DFT results

* LaRu2Ga2 (I4/mmm, tetragonal): HSE06 hybrid DFT volume 18.9 Å³ per atom
* CaZnAgGa (F-43m): MS0 volume 19.4 Å³ per atom
* InCl (Cmcm, orthorhombic), (001) in-plane biaxial strain of -0.75%: DFT-LDA volume 25.4 Å³ per atom; vs lab value: unstrained InCl (P213): volume = 29.56 Å³/atom (diffraction)
* CuHfN2 (P3m1, trigonal): r2SCAN meta-GGA volume 11.7 Å³ per atom